First-principles data

compound & space group & system & method & result & measured \\
\hline
Ag$_2$Cl$_6$Sn & R$\bar{3}$ & biaxially strained by -1% in the (0001) plane & r2SCAN+D3(BJ) & a-axis lattice constant 6.578 angstrom; ρ 4.267 g/cc; nearest-neighbor distance averaged over all atoms 2.489 angstrom; min. Cl–1NN distance 2.453 angstrom; longest center-to-vertex distance in the Cl coordination polyhedron 2.926 angstrom; strain perpendicular to the (0001) plane 0.609 % & - \\
Be$_2$Cd$_3$Se$_2$Te$_3$ & R3m & - & r2SCAN meta-GGA & a-axis lattice constant 4.242 angstrom; c 53.27 angstrom; ρ 5.378 g/cc; nearest-neighbor distance averaged over all atoms 2.538 angstrom & - \\
Rh$_2$Ta & Cmmm & - & r2SCAN meta-GGA & a-axis lattice constant 3.917 angstrom; lattice parameter b 12.01 angstrom; c 3.813 angstrom; ρ 14.32 g/cc; nearest-neighbor distance averaged over all atoms 2.691 angstrom; min. Rh–1NN distance 2.658 angstrom & - \\
CLu$_3$Tl & Pm$\bar{3}$m & - & r2SCAN meta-GGA & a-axis lattice constant 4.761 angstrom; ρ 11.41 g/cc; nearest-neighbor distance averaged over all atoms 2.578 angstrom & - \\
AgCrLiO$_4$ & I$\bar{4}$ & under uniaxial strain of +3.6% in the [001] direction & HSE06 hybrid DFT & a-axis lattice constant 5.003 angstrom; c 8.410 angstrom; ρ 3.642 g/cc; nearest-neighbor distance averaged over all atoms 1.787 angstrom; min. O–1NN distance 1.636 angstrom; longest center-to-vertex distance in the O coordination polyhedron 1.636 angstrom & - \\
Cd$_2$PbRb$_2$Se$_4$ & C2/m & pressure: 4 GPa & r2SCAN meta-GGA & a-axis lattice constant 15.96 angstrom; lattice parameter b 4.277 angstrom; c 7.865 angstrom; ρ 6.028 g/cc; nearest-neighbor distance averaged over all atoms 2.816 angstrom; min. Cd–1NN distance 2.557 angstrom & - \\
KRuO3 & P21/c & - & HSE06 hybrid DFT & a-axis lattice constant 7.270 angstrom; lattice parameter b 5.448 angstrom; c 11.58 angstrom; ρ 3.096 g/cc; nearest-neighbor distance averaged over all atoms 1.956 angstrom; interaxial angle β in the conventional cell 118.3 ° & - \\
Heusler Co$_2$MnSi & - & biaxially strained by -1% in the (111) plane & DFT (PBEsol) & a-axis lattice constant 5.535 angstrom; ρ 7.872 g/cc; nearest-neighbor distance averaged over all atoms 2.387 angstrom; min. Mn–1NN distance 2.389 angstrom; longest center-to-vertex distance in the Mn coordination polyhedron 2.418 angstrom; strain perpendicular to the (111) plane 0.635 % & unstrained Co2MnSi (L2_1, Fm-3m): a = 5.66 Å \\
Ti2InN & P63/mmc & -2.4% uniaxial strain along [1-100] & r2SCAN meta-GGA & a-axis lattice constant 3.021 angstrom; c 14.14 angstrom; ρ 6.580 g/cc; nearest-neighbor distance averaged over all atoms 2.299 angstrom; min. In–1NN distance 2.972 angstrom; longest center-to-vertex distance in the In coordination polyhedron 3.085 angstrom & unstrained Ti2InN (hexagonal, P63/mmc): a = 3.07, c = 13.97 Å, density = 6.54 g/cm³ (X-ray density) \\
MgCd2Hg2Te5 & Imm2 & - & r2SCAN meta-GGA & a-axis lattice constant 4.639 angstrom; lattice parameter b 4.640 angstrom; c 32.60 angstrom; ρ 6.098 g/cc; nearest-neighbor distance averaged over all atoms 2.828 angstrom & - \\
NZr$_6$ & P$\bar{3}$1m & under uniaxial strain of +0.5% in the [11$\bar{2}$0] direction & r2SCAN meta-GGA & a-axis lattice constant 5.685 angstrom; c 5.175 angstrom; ρ 6.414 g/cc; nearest-neighbor distance averaged over all atoms 2.258 angstrom; min. Zr–1NN distance 2.256 angstrom; longest center-to-vertex distance in the Zr coordination polyhedron 2.263 angstrom & - \\
NiPPt$_5$ & P4/mmm & - & DFT (PBEsol) & a-axis lattice constant 3.849 angstrom; c 6.855 angstrom; ρ 17.41 g/cc; nearest-neighbor distance averaged over all atoms 2.502 angstrom & - \\
C36H30N4 & P-1 & at 2 GPa & rVV10 & a-axis lattice constant 6.434 angstrom; lattice parameter b 9.087 angstrom; c 10.33 angstrom; ρ 1.447 g/cc; nearest-neighbor distance averaged over all atoms 1.167 angstrom; min. H–1NN distance 1.083 angstrom & C36H30N4 (P-1): a = 6.993, b = 9.675, c = 10.909 Å (single crystal, 296 K, single-crystal X-ray diffraction, on the paper's own axes) \\
CNVW & P3m1 & under uniaxial strain of +1.6% in the [1$\bar{1}$00] direction & r2SCAN meta-GGA & a-axis lattice constant 2.983 angstrom; c 10.22 angstrom; ρ 11.09 g/cc; nearest-neighbor distance averaged over all atoms 2.088 angstrom; min. V–1NN distance 2.016 angstrom; longest center-to-vertex distance in the V coordination polyhedron 2.205 angstrom & - \\
Ag$_2$CuSn & Fm$\bar{3}$m & pressure: 4 GPa & r2SCAN meta-GGA & a-axis lattice constant 6.454 angstrom; ρ 9.832 g/cc; nearest-neighbor distance averaged over all atoms 2.795 angstrom; mean Ag-site bond distance (CN = 8) 2.795 angstrom & - \\
GaS$_2$Se$_4$Y$_3$ & P1 & biaxially strained by +3.6% in the (001) plane & r2SCAN meta-GGA & a-axis lattice constant 6.894 angstrom; lattice parameter b 9.059 angstrom; c 8.573 angstrom; ρ 4.561 g/cc; nearest-neighbor distance averaged over all atoms 2.570 angstrom; min. Ga–1NN distance 2.304 angstrom & - \\
Bi$_3$NiPt & P2$_1$/m & under uniaxial strain of +0.75% in the [001] direction & r2SCAN meta-GGA & a-axis lattice constant 7.578 angstrom; lattice parameter b 4.060 angstrom; c 7.694 angstrom; ρ 12.43 g/cc; nearest-neighbor distance averaged over all atoms 2.737 angstrom; min. Ni–1NN distance 2.580 angstrom & - \\
CHfSiW & R3m & - & r2SCAN meta-GGA & a-axis lattice constant 3.244 angstrom; c 18.74 angstrom; ρ 11.74 g/cc; nearest-neighbor distance averaged over all atoms 2.290 angstrom; min. Hf–1NN distance 2.246 angstrom; longest center-to-vertex distance in the Hf coordination polyhedron 2.246 angstrom & - \\
ordered SnS$_{0.2}$Te$_{0.8}$ & R$\bar{3}$m & biaxially strained by -1% in the (10$\bar{1}$0) plane & r2SCAN meta-GGA & a-axis lattice constant 4.448 angstrom; c 53.45 angstrom; ρ 6.237 g/cc; nearest-neighbor distance averaged over all atoms 3.089 angstrom; min. S–1NN distance 2.937 angstrom; longest center-to-vertex distance in the S coordination polyhedron 2.981 angstrom & - \\
BiGa2AlN4 & C2 & - & HSE06 hybrid DFT & a-axis lattice constant 6.713 angstrom; lattice parameter b 9.253 angstrom; c 4.746 angstrom; ρ 6.875 g/cc; nearest-neighbor distance averaged over all atoms 1.989 angstrom & - \\
CoSnO3 & R-3 & -1% uniaxial strain along [0001] & HSE06 hybrid DFT & a-axis lattice constant 5.305 angstrom; c 13.95 angstrom; ρ 6.612 g/cc; nearest-neighbor distance averaged over all atoms 2.035 angstrom; min. Co–1NN distance 2.057 angstrom; longest center-to-vertex distance in the Co coordination polyhedron 2.236 angstrom & - \\
AlO$_6$ScY$_2$ & R$\bar{3}$ & - & r2SCAN meta-GGA & a-axis lattice constant 5.483 angstrom; c 13.08 angstrom; ρ 5.060 g/cc; nearest-neighbor distance averaged over all atoms 1.986 angstrom & - \\
AsClSr$_2$ & R$\bar{3}$m & - & HSE06 hybrid DFT & a-axis lattice constant 4.516 angstrom; c 21.48 angstrom; ρ 3.751 g/cc; nearest-neighbor distance averaged over all atoms 3.109 angstrom & - \\
C$_6$H$_{22}$Cl$_4$N$_2$Sn & P$\bar{1}$ & - & r2SCAN+D3(BJ) & a-axis lattice constant 6.569 angstrom; lattice parameter b 7.237 angstrom; c 8.162 angstrom; ρ 1.760 g/cc; nearest-neighbor distance averaged over all atoms 1.231 angstrom & a = 6.616, b = 7.37, c = 8.456 Å (single crystal, 297 K, single-crystal X-ray diffraction, on the paper's own axes) \\